We ran LDA on monoclinic TiPtNi2Si4 (Pm, #6) (pressurized to 10 GPa) and found that its atomic volume is 12.5 Å3/atom. When orthorhombic Fe3Co2Ni7 (Pmmm, #47) is calculated with MACE-MPA-0 (machine-learned potential), the formation enthalpy is -0.07 eV per atom. When orthorhombic HfVO4 (Cmmm, #65) (pressurized to 2 GPa) is calculated with PBEsol, the atomic volume is 10.9 Å3/atom. We ran PBE on cubic ordered Al0.25In0.75Bi (P-43m, #215) (remark: doubtful) and found that its vL (polycrystal) is 2.726 km/s, its transverse elastic wave velocity in the polycrystal is 1.363 km/s and its ΘD (elastic) is 135.0 K. We ran PET-OMat-S (machine-learned potential) on CdCoO3 (P4/mmm) (at 4 GPa) and found that its atomic volume is 10.6 Å3/atom. We ran PBE on orthorhombic LaCo10Ga3 (Fmm2, #42) and found that its net magnetic moment μ is 0.83 μB/atom. We ran MACE-MPA-0 (machine-learned potential) on trigonal In2CS (P3m1, #156) (-1% isotropic strain within the (0001) plane) and found that its lowest zone-center optical phonon frequency (negative if imaginary) is 50.76 cm-1. When tetragonal ZnGa4 (P4/nbm, #125) is calculated with AM05, the formation enthalpy is 0.04 eV per atom. We ran PBEsol on rhombohedral ScZnInO4 (R3m, #160) and found that its hole conductivity effective mass (directional harmonic mean) is 2.064 mₑ. We ran PBEsol on ScInN2 (C2/m) (+1% biaxial strain in the (001) plane) and found that its cell parameter a is 10.81 Å, its unit-cell parameter b is 3.268 Å, its lattice parameter c is 5.537 Å, its ρ is 6.466 g cm⁻³, its mean nearest-neighbor separation is 2.260 Å and its smallest first-neighbour distance of scandium is 2.248 Å. When 1T-titanium diselenide is calculated with PBE, the calculated electronic band gap is 0.00 eV. When it is measured, the band gap is 0.07 eV. When Sr2HfTiO6 (Amm2) (+2.4% uniaxial strain along [100]) is calculated with r²SCAN, the strain energy per atom is 6.218 meV atom⁻¹ and the applied uniaxial stress (σ > 0 for tension) is 6.428 GPa. When tetragonal ZrTaNb2N4 (P4/mmm, #123) (using the TiTaNb2N4 cell parameters) is calculated with PBEsol, the mean nearest-neighbor separation is 2.151 Å and the average Zr-site bond length (6 nearest neighbors) is 2.182 Å. We ran PBE+D3(BJ) on Au2BrCl (I41md) and found that its low-frequency dielectric constant is 6.0. We ran PBE on LiMg (P-6m2) (+0.75% biaxial strain in the (10-10) plane) and found that its lattice parameter c is 5.104 Å, its ρ is 1.210 g cm⁻³, its mean nearest-neighbor separation is 3.104 Å, its smallest first-neighbour distance of lithium is 3.104 Å, its maximum first-shell bond length around lithium is 3.138 Å and its (10-10) out-of-plane strain is -0.691 %. When monoclinic MgCdW2O8 (P2, #3) (uniaxially strained by +2.4% along [001]) is calculated with PET-MAD-S 1.6+D3(BJ) (machine-learned potential), the strain energy per atom is 3.884 meV atom⁻¹ and the applied uniaxial stress (σ > 0 for tension) is 4.450 GPa.